{"compound": "La3YO6", "space_group": "R-3", "method": "HSE06", "calculated minimum direct energy gap [eV]": 5.38, "calculated Eg (with SOC) [eV]": 5.37}
{"compound": "MnCo7", "space_group": "Fm-3m", "method": "PBEsol+DMFT at 600 K with a fixed double counting, paramagnetic", "PM-state E_gap (DMFT) [eV]": 0.0, "maximum instantaneous local moment along a single axis (DMFT) [Bohr magnetons]": 3.17, "largest long-lived local moment along one axis in paramagnetic DMFT [Bohr magnetons]": 2.77}
{"compound": "Ni₅Pd₂", "space_group": "Ibam, no. 72", "method": "r²SCAN", "volumetric mass density [g/cc]": 9.87, "energy above the convex hull of competing phases [meV per atom]": 113, "E_coh [eV per atom]": 4.39, "density of states at the Fermi level [per eV per atom]": 1.08}
{"compound": "inverse spinel diiron nickel tetraoxide", "space_group": "P4₁22, no. 91", "method": "r2SCAN+U, by a search for non-collinear orders", "total magnetic moment allowing for noncollinear order [μB per formula unit]": 2.00}
{"compound": "defect chalcopyrite manganese selenogallate", "method": "r²SCAN", "mean atomic volume [A^3/atom]": 25, "measured": "volume 24.76 Å³/atom (diffraction)"}
{"compound": "ZnTi₅N₆", "space_group": "C2/m, no. 12", "method": "r²SCAN", "mean atomic volume [A^3/atom]": 10}
{"compound": "defect chalcopyrite cadmium indium telluride", "method": "HSE06+D3", "formation energy per atom [eV per atom]": -0.4}
{"compound": "NdZnAsO", "space_group": "P4/nmm, no. 129", "method": "r2SCAN+rVV10", "mean atomic volume [A^3/atom]": 18}
{"compound": "Zn₂V₃O₈", "space_group": "P6₃mc, no. 186", "method": "HSE06", "remark": "the magnetic order is undecided", "magnetic moment [μB per atom]": 0.2}
{"compound": "sodium ferrite", "space_group": "Pna2₁, no. 33", "method": "r2SCAN+U", "largest site-resolved magnetic moment [Bohr magnetons]": 3.70, "magnetisation μ0M [T]": 0.00, "energy advantage of parallel spin alignment over the best alternative arrangement [meV per magnetic atom]": -282, "measured": "ordered moment 4.2 μB (β, for Fe, 290 K); NaFeO2 (R-3m): saturation moment per atom 1.25 μB (in a saturating field, pulsed-field magnetization to 25 T)"}
{"compound": "Ba₈Y₄CuMo₃O₂₄", "space_group": "I4/m, no. 87", "method": "r2SCAN+U+rVV10", "formation energy per atom [eV per atom]": -3.0}
{"compound": "Ti₃ZnC₂", "space_group": "P6₃/mmc, no. 194", "method": "GGA-PBEsol", "G-modulus [GPa]": 92, "E [GPa]": 230}
{"compound": "CrTiO₄", "space_group": "I4₁md, no. 109", "method": "r2SCAN+U", "calculated bandgap [eV]": 0.0}
{"compound": "Mn6Fe7", "space_group": "C2/m", "system": "(100) surface", "method": "r²SCAN", "E_surf [J/m²]": 2.1}
{"compound": "ordered CuTe₀.₅S₀.₅", "space_group": "Pca2₁, no. 29", "method": "r²SCAN", "magnetic moment [μB per atom]": 0.0}
{"compound": "In₂Te", "space_group": "P3̄m1, no. 164", "method": "r2SCAN+rVV10", "bulk modulus K [GPa]": 31}
{"compound": "ordered MgTe₀.₂S₀.₈", "space_group": "I4/mmm, no. 139", "method": "r²SCAN", "magnetic moment [μB per atom]": 0.0}
{"compound": "HgBeSe₂", "space_group": "I4̄2d, no. 122", "method": "r²SCAN", "volumetric mass density [g/cc]": 6.82, "energy above the convex hull of competing phases [meV per atom]": 30, "E_coh [eV per atom]": 2.90}
{"compound": "MgZnSn", "space_group": "F4̄3m, no. 216", "method": "r²SCAN", "mean atomic volume [A^3/atom]": 22}
{"compound": "LuY(PO₄)₂", "space_group": "I4̄m2, no. 119", "method": "r²SCAN", "bulk modulus K [GPa]": 156}
{"compound": "Ti₃GeC", "space_group": "Cmcm, no. 63", "method": "r²SCAN", "mean atomic volume [A^3/atom]": 14}
{"compound": "ZrTi₂Al₅(101) surface", "space_group": "I4/mmm, no. 139", "method": "r²SCAN", "work function [eV]": 4.2}
{"compound": "RbFeP2O7", "space_group": "P21/c", "method": "r2SCAN+U", "bulk modulus K [GPa]": 60}
{"compound": "DyV₂Ga₄(103) surface", "space_group": "I4/mmm, no. 139", "method": "r²SCAN", "E_surf [J/m²]": 1.6}